GFN1-xTB (tight binding) predicts that IrNi₃Si₈ in R-3m (biaxially strained by +2.4% in the (0001) plane, cell otherwise fixed) has a strain energy per atom of 11.63 meV/atom and an average in-plane stress (σxx + σyy)/2 (tensile > 0) of 4.685 GPa.
HSEsol predicts that YLuTaNbO8 in P2 has a theoretical direct gap Eg,dir of 5.273 eV.
rVV10 gives CdNiCl4 in C2/m a shortest Cl nearest-neighbour distance of 2.436 Å and a maximum first-shell bond length around chlorine of 2.662 Å.
GGA-PBE gives W₂Co₂CuAl₃ in Pmmm (ε_biax = -0.75% in the (100) plane) a maximum first-shell bond length around tungsten of 2.727 Å and a strain perpendicular to the (100) plane of 1.055 %.
DFT-LDA predicts that AlB5N6 in Amm2 (at 4.5 GPa) (remark: doubtful) has a direction-averaged hole mass mh (harmonic mean) of 1.152 mₑ.
DFT-LDA predicts that ZrTiSi₂ in Pmc2₁ (ε_biax = -1.2% in the (001) plane) has a DOS near EF (about ±0.2 eV) of 0.296 states/eV per atom.
MACE-MPA-0 (machine-learned potential) gives HFeO2 in Pmn21 (+6.75% shear strain between [100] and [001]) a strain energy per atom of 6.808 meV/atom and a τ of 3.704 GPa.
GGA-PBE predicts that Hf2NbO6 in P-3m1 (-2.4% uniaxial strain along [0001]) (remark: doubtful: the average over energy may be far from the value at the Fermi level itself, and can even change the other way) has a DOS near EF (about ±0.2 eV) of 0.720 states/eV per atom.
GGA-PBE gives alpha-PbO in P4/nmm (remark: doubtful) a direction-averaged hole mass mh (harmonic mean) of 2.314 mₑ.
CHGNet 0.3.0 (machine-learned potential) gives a freestanding sheet of TaVNb₂S₈ (biaxial strain ε∥ = -1.2%) a strain energy per atom of 1.675 meV/atom and a mean in-plane stress (σxx + σyy)/2 (negative in compression) of -0.654 N/m.
SevenNet-l3i5 (machine-learned potential) predicts that Sn₃PbSeS₃ in Imma has a speed of sound (shear waves, polycrystal) of 1.957 km/s and a ΘD (elastic) of 219.6 K.
r2SCAN+rVV10 gives MoReTe₄ in P-6m2 a DOS near EF (about ±0.2 eV) of 0.316 states/eV per atom, a spin polarization P close to the Fermi level of 78.26 % and a maximum local spin moment of 1.011 μ_B.
PW91 predicts that SiO2 in C2/c (+1.6% uniaxial strain along [001]) has an effective mass of electrons of 0.56 mₑ. Experiment gives SiO2 (amorphous) an electron mass of 0.5 m_e (film, tunnelling effective mass, thermally grown thin oxide, Fowler-Nordheim tunnelling).
MACE-MPA-0 (machine-learned potential) predicts that GeFe₂O₄ in Fd-3m (ε_biax = +1.2% in the (110) plane) has a strain energy per atom of 2.141 meV/atom and an average in-plane stress (σxx + σyy)/2 (tensile > 0) of 2.568 GPa.
GGA-PBEsol gives alpha-PbO2-type TiO₂ a theoretical direct gap Eg,dir of 2.677 eV. In the lab, TiO2 (anatase, I41/amd) shows a smallest direct gap of 3.98 eV (experiment quoted from earlier work).
r2SCAN meta-GGA predicts that Ge₃Si₅ in Amm2 (ε_biax = -2% in the (100) plane) has a direction-averaged hole mass mh (harmonic mean) of 0.189 mₑ.